Calculated properties

## AgAlW2O8 (P2/c)
PET-MAD-S 1.6+D3(BJ) (machine-learned potential) results
mean atomic volume: 11 Å³/atom

## NbOBrI (C2), free-standing 2D crystal, 2 layers
PBE+D3(BJ) results
calculated minimum direct band gap: 0.826 eV

## ordered PtGe0.5Si0.5 (P4mm), (110) surface plane, 4.9 Å film
GGA-PBEsol results
surface energy per unit area: 0.8 J/m²

## sodium antimonite (C2/c), (001) surface plane, 8.7 Å film
HSE06@PBE results
electron affinity χ: 2.5 eV

## tin monosulfide (Pnma), (010) surface plane, 8.0 Å film
WC results
ionisation energy: 5.1 eV
experiment: SnS (Pnma): ionisation energy 4.71 eV (single crystal, 300 K, XPS)

## Ga4PSb3 (Amm2)
GGA-PBEsol results
formation energy per atom: -0.1 eV/atom

## WMo2N3 (P-6m2)
GGA-PBEsol results
unit-cell parameter a: 2.845 angstrom
lattice parameter c: 8.527 angstrom
theoretical density: 11.61 g/cc
average distance from each atom to its closest neighbor: 2.155 angstrom
separation of the closest pair of atoms: 2.147 angstrom

## TaNbWP3 (P3m1), Pb_Ta defect, 1 in 4
GGA-PBE results
D(E) averaged from about 0.4 eV below to about 0.4 eV above EF: 0.444 states/eV per atom

## HfPtSe2Te2, neutral Te_Se defect (next to 1 Hf and 2 Pt) in a sheet, 36-atom cell
GGA-PBE results
remark: doubtful
work function: 4.3 eV

## cubic manganese hexafluorozirconate (Fm-3m), neutral V_Mn defect, 32-atom cell
r²SCAN results
average outward displacement of the defect's nearest neighbors: 0.102 angstrom
maximum host-atom displacement: 0.123 angstrom

## Ni2TlS2 (I4/mmm), (101) surface plane, 10.7 Å film
DFT-LDA results
surface energy per unit area: 0.7 J/m²

## NaAuPb (Fmmm), (110) surface plane, 9.8 Å film
optB88-vdW results
remark: doubtful: it includes the strain energy of another functional's geometry
surface energy per unit area: 0.4 J/m²

## BaCuF4 (Cmc2_1), neutral V_Ba defect, 24-atom cell, from the pure elements
GGA-PBEsol results
remark: doubtful
defect formation energy: 9.2 eV

## phenacite-type germanium nitride, (0001) surface plane, 4.7 Å film
GGA-PBE results
electron affinity χ: 5.8 eV

## ordered Cd0.25Hg0.75Se (P-43m)
GGA-PBE results
Hill shear modulus: 13.94 GPa
Hill-averaged Young's modulus: 37.75 GPa
alloy formation enthalpy from the F-43m parent compounds HgSe and CdSe: 3.287 meV atom⁻¹
Poisson's ratio (Voigt–Reuss–Hill average): 0.354
longitudinal wave speed cL in a polycrystal: 2.970 km s⁻¹
transverse elastic wave velocity in the polycrystal: 1.412 km s⁻¹

## ordered In0.8Ga0.2Sb (I-4m2), (100) surface plane, 7.0 Å film
GGA-PBE results
surface energy per unit area: 0.4 J/m²

## HfTaS2Se2 (Pm)
optB88-vdW results
formation energy per atom: -1.3 eV/atom

## ordered GaSe0.5S0.5, free-standing 2D crystal
GGA-PBE results
ionisation energy: 6.0 eV

## ilmenite-type sodium niobate (R-3)
r²SCAN results
remark: doubtful: it includes the strain energy of another functional's geometry
formation energy per atom: -2.7 eV/atom
experiment: NaNbO3 (orthorhombic perovskite, Pbcm): formation enthalpy -1299 kJ/mol (powder, 298 K, oxide melt solution calorimetry with thermochemical cycle)

## TlAlPAs (Pm), (010) surface plane, 10.4 Å film
DFT-LDA results
remark: doubtful: it includes the strain energy of another functional's geometry
surface energy per unit area: 0.6 J/m²

## ordered Hf0.5Ti0.5Si (Pmc2_1), Zr_Ti defect, 12.5% Zr
GGA-PBEsol results
D(E) averaged from about 0.4 eV below to about 0.4 eV above EF: 0.360 states/eV per atom

## Hf2ZrAl (Pmm2)
GGA-PBEsol results
formation energy per atom: -0.2 eV/atom

## Ge2N2O (Cm)
GGA-PBEsol results
unit-cell parameter a: 5.794 angstrom
unit-cell parameter b: 9.374 angstrom
lattice parameter c: 5.143 angstrom

## NbMoSe4 (Cm), free-standing 2D crystal, 1 layer
GGA-PBE results
D(E) averaged from about 0.2 eV below to about 0.2 eV above EF: 0.677 states/eV per atom